Calculated properties

Task: estimate the r2SCAN result for the (112̄0) facet of HfZrCN (space group P3m1, #156) (4.8 Å thick).
Answer: density of states within about 0.2 eV of the Fermi level 0.523 states/eV per atom

Q: What does r2SCAN give for the (11-20) surface of In2Ga2AsSb3 (space group P3m1) (11.0 Å film)?
A: The ionization potential is 4.87 eV.

Task: estimate the PBEsol result for substitutional Cu on the Zn site in CaZnSi (space group P6₃/mmc, #194) (1 of 8 replaced).
Answer: density of states within about 0.4 eV of the Fermi level 0.247 states/eV per atom

Task: estimate the r2SCAN result for K₂Cd₂STeSe (space group Cm, #8).
Answer: bulk modulus 21 GPa

Q: What does HSE06 give for the (0 0 1) facet of Sr₅Ga₂ (space group C2/c, #15) (4.0 Å thick) (remark: doubtful: it includes the strain energy of another functional's geometry)?
A: The surface energy is 0.48 J/m².

Q: What does MACE-MPA-0 (machine-learned potential) give for Np₄AsP₃ (space group Im3̄m, #229)?
A: The elastic Debye temperature is 179.3 K.

Task: estimate the PBEsol result for the (1 0 0) facet of Fe₅Pt₅Pd₂ (space group C2/m, #12) (6.0 Å thick).
Answer: mean distance to the nearest neighbour 2.534 Å, distance between the film's outermost nuclei 4.792 Å and shortest distance between two atoms 2.479 Å

Task: estimate the PET-OMAD-S (machine-learned potential) result for Sc2Te3 (space group Fddd).
Answer: volume 28.5 Å³ per atom
In the lab, Sc2Te3 (Fddd) shows a volume of 29.41 Å³/atom (298 K, diffraction).

Task: estimate the LDA result for a (0001) slab of EuHg₃ (roughly 8 angstroms thick) (remark: not the ground state).
Answer: largest spin moment on one atom 7.109 μB

Task: estimate the r2SCAN result for Si substituting for As in BaAg4As2 (space group P42/mnm) (1 in 8).
Answer: lattice constant a 8.315 Å, lattice constant c 4.337 Å, mean distance from the doped site to its 6 nearest neighbours 2.636 Å and change in volume per atom -0.568 %

Q: What does SG4 give for the (101̄1) facet of Ag₂Cu₂In (space group R3̄m, #166) (10.0 Å thick)?
A: The calculated band gap is 0.00 eV.

Task: estimate the MACE-MPA-0 (machine-learned potential) result for BaRuO3 (space group P63mc).
Answer: energy of formation -1.91 eV per atom

Task: estimate the SevenNet-0 (machine-learned potential) result for MgCu3O4 (space group Cmmm).
Answer: volume 10.3 Å³ per atom

Q: What does r2SCAN give for SrAgIn₂Sn (space group I4mm, #107)?
A: The volume is 27.1 Å³ per atom.

Task: estimate the LDA result for the (111) surface of Rb2ReI6 (space group Fm-3m) (13.0 Å film) (remark: not the ground state).
Answer: net moment 0.33 μB per atom

Q: What does HSE06 give for substitutional In on the Ni site in FePt₂Ni (space group P4/mmm, #123) (1 of 8 replaced)?
A: The substitution energy is 0.08 eV.

Task: estimate the r2SCAN result for SnZrBr₆ (space group R3̄, #148).
Answer: lattice constant a 6.906 Å, lattice constant c 19.04 Å, density 4.367 g/cm³, mean distance to the nearest neighbour 2.682 Å and shortest distance between two atoms 2.639 Å

Task: estimate the r2SCAN result for the (112̄0) facet of In₄GaAs₅ (space group R3m, #160) (4.2 Å thick).
Answer: electron affinity 3.51 eV

Q: What does HSE06 give for K2NaRhF6 (space group Fm-3m)?
A: The lattice constant a is 8.404 Å, the density is 3.559 g/cm³, the mean distance to the nearest neighbour is 2.197 Å and the shortest distance between two atoms is 1.970 Å.
As measured, it has a = 8.362 Å (elpasolite, powder) and a density of 3.57 g/cm³ (elpasolite, powder).

Q: What does r2SCAN give for a neutral O vacancy (site 4 of 6) in SrLaFeSnO₆ (space group Pc, #7) (40-site supercell) (remark: not the ground state)?
A: The net spin moment of the cell is 20 μB and the largest spin moment on one atom is 4.015 μB.

Q: What does PBEsol give for MgCdZn₂Se₄ (space group Cm, #8)?
A: The bulk modulus is 57 GPa.

Q: What does SevenNet-0 (machine-learned potential) give for a neutral O vacancy (site 3 of 4) in MgAl4O7 (space group C2/c) (48-atom cell, from the pure elements)?
A: The defect formation energy is 6.97 eV.

Task: estimate the PBEsol result for CsK3NiO4 (space group Cm).
Answer: energy of formation -1.13 eV per atom

Task: estimate the MACE-MPA-0+D3(BJ) (machine-learned potential) result for InGa₅Te₃Se₃ (space group Cm, #8).
Answer: bulk modulus 26 GPa

Task: estimate the HISS+SOC result for the (11-20) surface of KBrF6 (space group R-3m) (11.5 Å film).
Answer: ionization potential 9.43 eV

Q: What does BEEF-vdW give for substitutional Pt on the Rh site (site 1 of 2) in MoRh₂ (space group Pnma, #62) (1 of 16 replaced) (remark: doubtful: it includes the strain energy of another functional's geometry)?
A: The substitution energy is -0.12 eV.

Task: estimate the r2SCAN+D3(BJ)-ATM result for Ti₄NbAl₅ (space group Cm, #8).
Answer: density of states within about 0.4 eV of the Fermi level 0.704 states/eV per atom

Q: What does MACE-MPA-0 (machine-learned potential) give for Ga₂AlAsTe₃ (space group Cm, #8)?
A: The volume is 29.7 Å³ per atom.

Q: What does PET-OMat-S (machine-learned potential) give for MgPd₂ (space group Pnma, #62)?
A: The volume is 15.8 Å³ per atom.

Q: What does r2SCAN give for the (11-20) surface of Ru3Pt2Ni (space group P3m1) (6.8 Å film)?
A: The work function is 4.82 eV.

Q: What does HISS give for the (0 0 1) facet of Co₂Al₃ (space group I4/mmm, #139) (14.1 Å thick)?
A: The density of states within about 0.2 eV of the Fermi level is 0.201 states/eV per atom, the spin polarisation near the Fermi level is 18.35 % and the largest spin moment on one atom is 1.223 μB.

Q: What does PBEsol give for Eu2CN2Cl2 (space group C2/m)?
A: The largest spin moment on one atom is 6.772 μB.